| crystal | symmetry | system | functional | result | measured |
|---|---|---|---|---|---|
| Heusler ZrCu2Al | - | - | r²SCAN | a-axis lattice constant 6.203 angstrom; mass per unit volume 6.825 g/cm^3; average nearest-neighbor distance ⟨d_NN⟩ 2.686 angstrom | a = 6.215 Å (Cu2MnAl type) |
| fcc technetium | - | - | GGA-PBEsol | a-axis lattice constant 3.829 angstrom; mass per unit volume 11.58 g/cm^3; average nearest-neighbor distance ⟨d_NN⟩ 2.708 angstrom | Tc (P63/mmc): density 11.46 g/cm³ (293 K, macroscopic) |
| fluorite cadmium fluoride | Fm-3m, #225 | - | GGA-PBEsol | a-axis lattice constant 5.376 angstrom; mass per unit volume 6.428 g/cm^3; average nearest-neighbor distance ⟨d_NN⟩ 2.328 angstrom | a = 5.39 Å (cF12), density 6.382 g/cm³ (293 K, given as specific gravity) |
| B3N2As | I-4m2, #119 | -1.6% isotropic strain within the (001) plane | GGA-PBEsol | a-axis lattice constant 2.786 angstrom; lattice constant c 12.22 angstrom; mass per unit volume 4.740 g/cm^3; average nearest-neighbor distance ⟨d_NN⟩ 1.682 angstrom; minimum distance from As to its nearest neighbors 1.943 angstrom; maximum distance from As to its first-shell neighbors 1.943 angstrom | - |
| Cd2SeTe | R3m | - | GGA-PBEsol | a-axis lattice constant 4.450 angstrom; lattice constant c 21.80 angstrom; mass per unit volume 5.748 g/cm^3; average nearest-neighbor distance ⟨d_NN⟩ 2.681 angstrom | - |
| ferroelectric lithium niobate | R3c, #161 | - | GGA-PBEsol | a-axis lattice constant 5.133 angstrom; lattice constant c 13.81 angstrom; mass per unit volume 4.673 g/cm^3; average nearest-neighbor distance ⟨d_NN⟩ 1.917 angstrom; minimum distance from Li to its nearest neighbors 2.051 angstrom; maximum distance from Li to its first-shell neighbors 2.238 angstrom | a = 5.15, c = 13.867 Å (298 K), density 4.64 g/cm³ (298 K) |
| B2 nickel monoaluminide | - | at 5 GPa | GGA-PBEsol | a-axis lattice constant 2.836 angstrom; mass per unit volume 6.240 g/cm^3; average nearest-neighbor distance ⟨d_NN⟩ 2.456 angstrom; minimum distance from Al to its nearest neighbors 2.456 angstrom; maximum distance from Al to its first-shell neighbors 2.456 angstrom; ΔV/V_0 -2.814 % | NiAl (Pm-3m) at ambient pressure: a = 2.887 Å (298 K), density 5.86 g/cm³ |
| AlBNP | P3m1, #156 | at 2 GPa | GGA-PBEsol | a-axis lattice constant 3.147 angstrom; lattice constant c 5.289 angstrom; mass per unit volume 3.030 g/cm^3; average nearest-neighbor distance ⟨d_NN⟩ 1.761 angstrom; minimum distance from N to its nearest neighbors 1.588 angstrom; maximum distance from N to its first-shell neighbors 1.588 angstrom | - |
| rock-salt ZrC | Fm-3m | - | GGA-PBEsol | a-axis lattice constant 4.669 angstrom; mass per unit volume 6.736 g/cm^3; average nearest-neighbor distance ⟨d_NN⟩ 2.335 angstrom; minimum distance from C to its nearest neighbors 2.335 angstrom; maximum distance from C to its first-shell neighbors 2.335 angstrom | a = 4.68 Å (fcc, pyrolytic deposit), density 6.7 g/cm³ (ceramic, bulk density) |
| rhombohedral antimony | R-3m, #166 | uniaxial strain ε = +1% along [1-100] | GGA-PBEsol | a-axis lattice constant 4.348 angstrom; lattice constant c 11.03 angstrom; mass per unit volume 6.766 g/cm^3; average nearest-neighbor distance ⟨d_NN⟩ 2.923 angstrom; minimum distance from Sb to its nearest neighbors 2.923 angstrom; maximum distance from Sb to its first-shell neighbors 3.304 angstrom | unstrained Sb (trigonal, R-3m): a = 4.307, c = 11.273 Å, density 6.62 g/cm³ (293 K) |
| body-centered cubic tungsten | - | - | GGA-PBEsol | a-axis lattice constant 3.154 angstrom; mass per unit volume 19.47 g/cm^3; average nearest-neighbor distance ⟨d_NN⟩ 2.731 angstrom; average bond length from W to its 8 closest atoms 2.731 angstrom | a = 3.16 Å (bcc, pyrolytic deposit), density 19.3 g/cm³ (cubic) |
| ZrTaCN | P3m1, #156 | - | GGA-PBEsol | a-axis lattice constant 3.113 angstrom; lattice constant c 5.418 angstrom; mass per unit volume 10.89 g/cm^3; average nearest-neighbor distance ⟨d_NN⟩ 2.223 angstrom | - |
| rock-salt hafnium nitride | Fm-3m, #225 | - | GGA-PBEsol | a-axis lattice constant 4.490 angstrom; mass per unit volume 14.12 g/cm^3; average nearest-neighbor distance ⟨d_NN⟩ 2.245 angstrom; minimum distance from N to its nearest neighbors 2.245 angstrom; maximum distance from N to its first-shell neighbors 2.245 angstrom | a = 4.52 Å (experimental value quoted from Structure Reports), density 13.9 g/cm³ (cubic) |
| 2H-germanium carbide | - | at 3 GPa | GGA-PBEsol | a-axis lattice constant 3.212 angstrom; lattice constant c 5.285 angstrom; mass per unit volume 5.953 g/cm^3; average nearest-neighbor distance ⟨d_NN⟩ 1.969 angstrom; minimum distance from C to its nearest neighbors 1.969 angstrom; maximum distance from C to its first-shell neighbors 1.980 angstrom | - |
| titanium diantimonide | I4/mcm, #140 | +1% isotropic strain within the (001) plane | GGA-PBEsol | a-axis lattice constant 6.701 angstrom; lattice constant c 5.667 angstrom; mass per unit volume 7.605 g/cm^3; average nearest-neighbor distance ⟨d_NN⟩ 2.876 angstrom; minimum distance from Sb to its nearest neighbors 2.897 angstrom; maximum distance from Sb to its first-shell neighbors 2.910 angstrom | unstrained TiSb2 (CuAl2 type, I4/mcm): a = 6.666, c = 5.817 Å |
| gamma-copper(I) iodide | F-43m, #216 | - | GGA-PBEsol | a-axis lattice constant 5.943 angstrom; mass per unit volume 6.028 g/cm^3; average nearest-neighbor distance ⟨d_NN⟩ 2.573 angstrom; average bond length from I to its 4 closest atoms 2.573 angstrom | a = 6.047 Å (zinc blende), density 5.68 g/cm³ (marshite, γ, sphalerite type) |
| 3C-silicon carbide | - | - | GGA-PBEsol | a-axis lattice constant 4.357 angstrom; mass per unit volume 3.220 g/cm^3; average nearest-neighbor distance ⟨d_NN⟩ 1.887 angstrom | a = 4.348 Å (cubic), density 3.2 g/cm³ (β, powder) |
| hcp zinc | P6_3/mmc, #194 | at 15 GPa | GGA-PBEsol | a-axis lattice constant 2.530 angstrom; lattice constant c 4.504 angstrom; mass per unit volume 8.694 g/cm^3; average nearest-neighbor distance ⟨d_NN⟩ 2.530 angstrom; minimum distance from Zn to its nearest neighbors 2.530 angstrom; maximum distance from Zn to its first-shell neighbors 2.684 angstrom | Zn (hcp, P63/mmc) at ambient pressure: a = 2.665, c = 4.947 Å (298 K), density 7.14 g/cm³ (293 K) |
| LiScS2 | R-3m, #166 | at 8 GPa | GGA-PBEsol | a-axis lattice constant 3.546 angstrom; lattice constant c 17.19 angstrom; mass per unit volume 3.088 g/cm^3; average nearest-neighbor distance ⟨d_NN⟩ 2.494 angstrom; minimum distance from Li to its nearest neighbors 2.490 angstrom; maximum distance from Li to its first-shell neighbors 2.490 angstrom | LiScS2 (R-3m) at ambient pressure: a = 3.687 Å (powder diffraction) |
| fluorite calcium fluoride | - | - | GGA-PBEsol | a-axis lattice constant 5.427 angstrom; mass per unit volume 3.245 g/cm^3; average nearest-neighbor distance ⟨d_NN⟩ 2.350 angstrom | a = 5.463 Å (fluorite type), density 3.2 g/cm³ (fluorite, specific gravity) |
| alpha-scandium | - | - | GGA-PBEsol | a-axis lattice constant 3.278 angstrom; lattice constant c 5.084 angstrom; mass per unit volume 3.156 g/cm^3; average nearest-neighbor distance ⟨d_NN⟩ 3.169 angstrom; minimum distance from Sc to its nearest neighbors 3.169 angstrom; maximum distance from Sc to its first-shell neighbors 3.278 angstrom | a = 3.308, c = 5.268 Å (alpha, hcp, 298 K), density 3 g/cm³ (α, 300 K) |
| Zn2SSe | P3m1, #156 | -0.8% isotropic strain within the (0001) plane | GGA-PBEsol | a-axis lattice constant 3.844 angstrom; lattice constant c 6.403 angstrom; mass per unit volume 4.901 g/cm^3; average nearest-neighbor distance ⟨d_NN⟩ 2.341 angstrom; minimum distance from Se to its nearest neighbors 2.400 angstrom; maximum distance from Se to its first-shell neighbors 2.440 angstrom | - |
| ceria (CeO2) | Fm-3m | +2% uniaxial strain along [111] | GGA-PBEsol | a-axis lattice constant 5.410 angstrom; mass per unit volume 7.225 g/cm^3; average nearest-neighbor distance ⟨d_NN⟩ 2.330 angstrom; minimum distance from Ce to its nearest neighbors 2.330 angstrom; maximum distance from Ce to its first-shell neighbors 2.380 angstrom; mean transverse strain ε_trans -0.683 % | unstrained CeO2 (Fm-3m): density 7.13 g/cm³ (298 K); unstrained CeO2 (cubic, Fm-3m): a = 5.412 Å |
| NbIr3 | Pm-3m, #221 | - | GGA-PBEsol | a-axis lattice constant 3.881 angstrom; mass per unit volume 19.01 g/cm^3; average nearest-neighbor distance ⟨d_NN⟩ 2.745 angstrom | a = 3.89 Å (L1_2), density 18.8 g/cm³ (L12) |